formula & symmetry & system & theory & remark & result & experimental value \\
\hline
trigonal ordered Ba0.5Ca0.5ZnSn(11-20) slab & P-3m1 & film thickness 7.0 Å & optPBE-vdW & - & density of states within about 0.2 eV of the Fermi level 0.477 states/eV per atom & - \\
hexagonal SrHgPb(11-20) slab & P63mc & film thickness 5.0 Å & rev-vdW-DF2 & - & ionization energy 3.47 eV & - \\
rhombohedral FrPbF3 & R3c & Sn-on-Pb substitution, on 1 of 6 sublattice sites & optPBE-vdW & doubtful & substitution energy 0.29 eV & - \\
Sc3In2GaN6 & Amm2 & neutral Sc vacancy (site 3 of 3), 24-atom cell, from the pure elements & r2SCAN & doubtful & defect formation energy 9.49 eV & - \\
wurtzite InAs & P63mc & Si substituting for As, 4.17% Si & r2SCAN & - & calculated gap between filled and empty levels 0.000 eV & - \\
tetragonal Ti4MoAl3 & P4/mmm & Hg-on-Al substitution (site 2 of 3), on 1 of 12 sublattice sites & HSE06 & doubtful: it relaxed to a cell whose proportions differ from the given one's by over 8% & density of states within about 0.4 eV of the Fermi level 0.594 states/eV per atom & - \\
tetragonal SrScPd2Al & I-4m2 & - & r2SCAN+D3(BJ)-ATM & - & density of states within about 0.2 eV of the Fermi level 0.639 states/eV per atom & - \\
trigonal CsGeO6I & P312 & neutral I self-interstitial, 27 atoms per supercell, pure elements as reference & HSE06 & doubtful: it includes the strain energy of another functional's geometry & defect formation energy 3.10 eV & - \\
luzonite (Cu3AsS4) & - & Co-on-Cu substitution (site 1 of 2), on 1 of 15 sublattice sites & PBEsol & - & density of states within about 0.4 eV of the Fermi level 0.366 states/eV per atom & - \\
monoclinic Co8PdPtNi4 & Pm & - & PET-OMat-S (machine-learned potential) & - & shear modulus (Hill average) 96.30 GPa; Young's modulus (Hill average) 244.7 GPa; highest zone-centre vibration of the computed cell 312.8 cm⁻¹; energy of mixing from Co4PtNi2 and Co4PdNi2 in the R3m structure -1.274 meV/atom; Poisson's ratio (Hill average) 0.271; longitudinal speed of sound in a polycrystal 5.471 km/s & - \\
orthorhombic CuNi2Ag3Al2 & Pmm2 & - & HSE06 & - & volume 14.2 Å³/atom & - \\
orthorhombic BaSrNiPtPb6 & Amm2 & - & LDA & doubtful: it includes the strain energy of another functional's geometry & energy of mixing from BaSrPt2Pb6 and BaSrNi2Pb6 in the Amm2 structure -0.048 meV/atom & - \\
ScRu3Sn2 & P-3m1 & - & MACE-MPA-0 (machine-learned potential) & - & volume 16.6 Å³/atom & - \\
orthorhombic InSbSe3 & Cmc21 & 2D form, 1L & LDA & - & calculated smallest direct gap 1.109 eV & bulk InSbSe3 (Pnma): band gap = 0.92 eV (optical measurement) \\
tetragonal Co2ZrGe2(100) slab & I4/mmm & film thickness 3.8 Å & r2SCAN+rVV10 & - & surface energy 2.21 J/m2 & - \\
In4GaPAs4 & Cm & (010) surface, 8.4 Å film & HISS & - & ionization energy 5.63 eV & - \\